Cu3Au-type ZrPt$_{3}$, (001) biaxial strain, ε = +1.5% / HSE06 / volume 16 Å³/atom; vs measured: unstrained ZrPt3 (Pm-3m): volume 15.88 Å³/atom (diffraction)
BaLi4As2 (space group R-3m) / AM05 / volume 21 Å³/atom
PbNb2O6 (space group C2/m), -3% biaxial strain in the (001) plane / r2SCAN+rVV10 / volume 14 Å³/atom; vs measured: unstrained PbNb2O6 (R3m): volume 13.62 Å³/atom (diffraction)
yttrium copper tungsten oxide (YCuW2O8) (space group P-1) / MACE-MPA-0 (machine-learned potential) / volume 14 Å³/atom; vs measured: YCuW2O8 (P1): volume 12.59 Å³/atom (diffraction)
Pt$_{5}$SnSb (space group P4/mmm, tetragonal) / LDA / volume 17 Å³/atom
A15 V$_{3}$Sn, (001) biaxial strain, ε = +0.5% / LDA / volume 14 Å³/atom; vs measured: unstrained V3Sn (Pm-3n): volume 15.44 Å³/atom (diffraction)
Zr$_{3}$NiCu$_{2}$Al$_{3}$ (space group P$\bar{6}$2m, hexagonal) / LDA / volume 16 Å³/atom
Ga3Al2N4P (space group R3m), +1% biaxial strain in the (10-10) plane / PET-OMAD-S (machine-learned potential) / volume 13 Å³/atom
TaTiN$_{2}$ (space group Cmc2$_{1}$, orthorhombic) / LDA / volume 10 Å³/atom
wurtzite magnesium telluride, (0001) biaxial strain, ε = -0.75% / PET-OMAD-S+D3(BJ) (machine-learned potential) / volume 32 Å³/atom; vs measured: unstrained MgTe (P63mc): volume 32.42 Å³/atom (diffraction)
BiAs3S2Te4 (space group R3m) / r2SCAN+D3(BJ)-ATM / volume 27 Å³/atom
Ta$_{4}$Ni$_{5}$Ir$_{3}$ (space group C2/m, monoclinic) / PBEsol / volume 14 Å³/atom
LiZrSe$_{2}$ (space group P$\bar{3}$m1, trigonal), uniaxial [0001] strain of -1.5% / TM / volume 19 Å³/atom
Ti$_{5}$VC$_{3}$N$_{3}$ (space group P3m1, trigonal) / HISS / volume 9 Å³/atom
rubidium tellurite (space group P321, trigonal), (0001) biaxial strain, ε = -0.75% / HSE06 / volume 23 Å³/atom; vs measured: unstrained Rb2TeO3 (C2/m): volume 22.73 Å³/atom (diffraction)
Ta$_{4}$RuCo (space group I422, tetragonal) / optB88-vdW / volume 16 Å³/atom
BaAgBSe$_{3}$ (space group C2/m, monoclinic), at 6 GPa / r2SCAN+D3(BJ)-ATM / volume 22 Å³/atom
chalcopyrite magnesium silicon phosphide (space group I$\bar{4}$2d, tetragonal) / PET-OMat-S (machine-learned potential) / volume 21 Å³/atom; vs measured: volume 20.65 Å³/atom (diffraction)
CaLiScIn (space group F$\bar{4}$3m, cubic) / optB88-vdW / volume 25 Å³/atom
CuIn (space group P6$_{3}$/mmc, hexagonal), uniaxial [1$\bar{1}$00] strain of -3% / HSE06 (remark: doubtful: the k-mesh, or the interpolation on it, may be too coarse) / volume 19 Å³/atom
Sn$_{2}$GePb$_{5}$ (space group Pm, monoclinic) / HISS / volume 37 Å³/atom
NiTaP$_{2}$ (space group P6$_{3}$/mmc, hexagonal) / optB88-vdW / volume 14 Å³/atom
LaYCoNiSe$_{6}$ (space group R3, rhombohedral) / PBEsol / volume 20 Å³/atom
Cd$_{3}$AlB$_{8}$ (space group P6/mmm, hexagonal) / LDA / volume 10 Å³/atom
IrSnTe$_{4}$ (space group C2/m, monoclinic) / LDA / volume 27 Å³/atom
KNaCdTe$_{2}$ (space group I$\bar{4}$m2, tetragonal) / SCAN+rVV10 / volume 33 Å³/atom
anatase hafnium oxide, at 6 GPa / r2SCAN-L / volume 13 Å³/atom; vs measured: HfO2 (P21/c) at ambient pressure: volume 11.53 Å³/atom (diffraction)
Cs2RbMg3H9 (space group R-3m) / PET-OMAD-S+D3(BJ) (machine-learned potential) / volume 15 Å³/atom
LaCu2Ga2 (space group I4/mmm) / PET-OMat-S (machine-learned potential) / volume 19 Å³/atom
Hf$_{4}$BN$_{3}$ (space group Pm$\bar{3}$m, cubic) / PBEsol / volume 12 Å³/atom
TaNbV$_{10}$ (space group C2/m, monoclinic) / r2SCAN+D3(BJ) / volume 14 Å³/atom
CoCuAl (space group I4mm, tetragonal), uniaxial [110] strain of -2.4% / PET-OMat-S (machine-learned potential) / volume 12 Å³/atom